{"formula": "scheelite-type CaMoO4", "xc": "revPBE+D3", "optical permittivity ε_opt": 3.91}
{"formula": "LuCo3B2", "sg": "P6/mmm", "xc": "rev-vdW-DF2", "local spin moment on Co [μ_B]": 0.00}
{"formula": "tetragonal scheelite BiVO4", "sg": "I41/a", "xc": "r²SCAN0", "formation energy [eV per atom]": -2.07}
{"formula": "BaCoF4", "sg": "Cmc21", "xc": "B3LYP", "mean atomic volume [Å3/atom]": 15.7, "experiment": "volume = 15.11 Å³/atom (296 K, diffraction)"}
{"formula": "kotoite-type Ni3(BO3)2", "xc": "PBE+D3", "remark": "D3 may have made this false; of the electrons alone, at long wavelengths", "refr. index": 2.53, "birefringence Δn": 0.159}
{"formula": "rock-salt SrSe", "xc": "LAK", "remark": "without LO-TO splitting", "highest-frequency Γ mode without LO–TO splitting [cm^-1]": 138, "experiment": "zone-centre TO phonon = 141 cm⁻¹"}
{"formula": "FeGe2", "sg": "I4/mcm", "xc": "rev-vdW-DF2", "lattice parameter a [Å]": 5.873, "c lattice constant [Å]": 4.922, "experiment": "a = 5.908, c = 4.957 Å (C16)"}
{"formula": "ulexite (NaCaB5O6(OH)6·5H2O)", "xc": "r²SCAN+rVV10", "bulk modulus [GPa]": 44}
{"formula": "Ba2YInTe5", "sg": "Cmc21", "xc": "r²SCAN+D3", "lattice parameter a [Å]": 4.543, "b [Å]": 20.249, "c lattice constant [Å]": 14.205, "experiment": "a = 4.514, b = 20.087, c = 14.093 Å (153 K, X-ray diffraction, on the paper's own axes)"}
{"formula": "akimotoite (MgSiO3)", "sg": "R-3", "xc": "vdW-DF2", "calculated bandgap energy [eV]": 5.57, "experiment": "MgSiO3 (enstatite, Pbca): band gap = 8.8 eV (300 K, normal-incidence specular reflectance)"}
{"formula": "Cs2Ag2TiS4", "sg": "P42/mcm", "xc": "r2SCAN meta-GGA", "formation energy [eV per atom]": -1.19}
{"formula": "cubic CeO2", "xc": "r²SCAN+D4", "shear modulus of a randomly oriented polycrystal [GPa]": 80.0, "polycrystalline elastic modulus E [GPa]": 211, "ν (polycrystalline)": 0.319, "elastic tensor component C11 [GPa]": 368, "elastic tensor component C12 [GPa]": 107, "elastic tensor component C13 [GPa]": 107, "experiment": "shear modulus = 82.7 GPa (cubic fluorite, ceramic, ultrasonic shear sound speed and XRD density), Young's modulus = 249 GPa (fluorite, polycrystal, 298 K), Poisson's ratio = 0.311 (cubic), C11 = 403 GPa (Brillouin scattering), C12 = 105 GPa (fluorite, single crystal, 298 K)"}
{"formula": "Ba4Ru3O10", "sg": "Cmce", "xc": "r²SCAN0", "calculated minimum direct energy gap [eV]": 2.88}
{"formula": "chalcopyrite CdGeAs2", "sg": "I-42d", "case": "on the r2SCAN+rVV10 structure", "xc": "r²SCAN0", "calculated minimum direct energy gap [eV]": 1.30, "experiment": "band gap = 0.53 eV"}
{"formula": "rock-salt YbSe", "sg": "Fm-3m", "xc": "HSEsol", "bulk modulus [GPa]": 53, "experiment": "bulk modulus = 61 GPa (298 K)"}
{"formula": "infinite-layer LaNiO2", "xc": "vdW-DF3-opt2", "local spin moment on Ni [μ_B]": 0.61}